Calculated properties

Formula; Symmetry; System; Functional; Remark; Result; experiment
Hg2SSe; P-4m2; -; PBE0; doubtful: the run may have ended in a false, metastable or unconverged electronic or spin state; theoretical VBM–CBM gap 0.00 eV; -
BaNi2GeAs; C2/m; -1% strain applied along the [010] axis; GGA-PBEsol; -; "near-Fermi-level density of states (DOS, window half-width ≈ 0.2 eV) 0.652 states/eV per atom; elastic strain energy 0.748 meV per atom; uniaxial stress (tension positive) -1.105 GPa"; -
Cs2AuAlI6; P4/mmm; -; GGA-PBEsol; doubtful: it includes the strain energy of another functional's geometry; enthalpy of formation -1.18 eV atom⁻¹; -
TiMo2ReS8; Pmm2; biaxially strained by +1% in the (010) plane, cell otherwise fixed; GFN1-xTB (tight binding); -; theoretical VBM–CBM gap 0.00 eV; -
Be4TeO7; F-43m; -; HSE06@PBE; -; theoretical VBM–CBM gap 3.29 eV; -
CoMnAs2; Pmn2_1; at a pressure of 12 GPa; GGA-PBE; -; "unit cell dimension a 3.326 Å; lattice constant b 5.298 Å; c lattice constant 5.836 Å; theoretical density 8.516 g cm⁻³; mean nearest-neighbour distance 2.302 Å; smallest first-neighbour distance of cobalt 2.308 Å"; -
Hg3Zn5Se8; Pm; -1% (001) biaxial strain; PET-MAD-S 1.6 (machine-learned potential); -; mean atomic volume 24.9 Å3/atom; -
Cd3PSb; P3m1; at a pressure of 2 GPa; PW91; -; near-Fermi-level density of states (DOS, window half-width ≈ 0.2 eV) 0.270 states/eV per atom; -
Zr2HfO6; P-3m1; at 7.5 GPa; GGA-PBE; -; mean atomic volume 10.8 Å3/atom; -
Pb2Si6CGe7; P3m1; -; GGA-PBE; -; near-Fermi-level density of states (DOS, window half-width ≈ 0.4 eV) 0.207 states/eV per atom; -
HfGeO4; P-4m2; in the HfZrO4 lattice; GW (G₀W₀@PBE); -; theoretical VBM–CBM gap 0.72 eV; -
TiWO5; I4mm; in the SnWO5 lattice; LDA; -; theoretical lowest direct bandgap 0.591 eV; -
LiMnPO4; I-4; -; HSE; -; theoretical VBM–CBM gap 4.93 eV; -
AsTaF8; Cmmm; at a pressure of 1.5 GPa; optB88-vdW; doubtful; direction-averaged hole mass mh (harmonic mean) 2.360 m_0; -
wurtzite GaP; P63mc; -; r²SCAN; -; mean atomic volume 20.3 Å3/atom; GaP (F-43m): volume 20.24 Å³/atom (diffraction)
VTaSe4; Cmmm; -; GGA-PBE; -; "near-Fermi-level density of states (DOS, window half-width ≈ 0.2 eV) 0.692 states/eV per atom; spin polarization near the Fermi level 74.14 %; largest local magnetic moment (spin contribution) 1.595 μ_B"; -
SnMgSe2; P-6m2; -; rVV10; doubtful; near-Fermi-level density of states (DOS, window half-width ≈ 0.2 eV) 0.229 states/eV per atom; -
EuSn3; P4/mmm; -; optB88-vdW+U; -; theoretical VBM–CBM gap 0.00 eV; -
BaPTe3; P2_1/c; -; GGA-PBE; -; electron band mass 0.47 m_0; -
Cd4HgTe5; R3m; -0.8% (0001) biaxial strain; revPBE; -; mean atomic volume 37.8 Å3/atom; -
HfZr3O8; Amm2; -; SevenNet-0 (machine-learned potential); -; mean atomic volume 11.6 Å3/atom; -
cubic perovskite PbSnO3; Pm-3m; at a pressure of 6 GPa; GGA-PBE; -; "unit cell dimension a 4.064 Å; theoretical density 9.247 g cm⁻³; mean nearest-neighbour distance 2.201 Å; smallest first-neighbour distance of tin 2.032 Å; maximum distance from Sn to its first-shell neighbors 2.032 Å; relative change in volume ΔV/V0 -3.631 %"; PbSnO3 (phase not stated) at ambient pressure: density 8.1 g/cm³
Hf2TiNbN4; Cmmm; -; TPSS; doubtful: it includes the strain energy of another functional's geometry; energy relative to the P2/m ordering 4.608 meV per atom; -
Sr2SmIn; Fm-3m; -; PET-OMat-S (machine-learned potential); without LO-TO splitting; maximum zone-center phonon frequency (no LO-TO splitting) 105 cm-1; -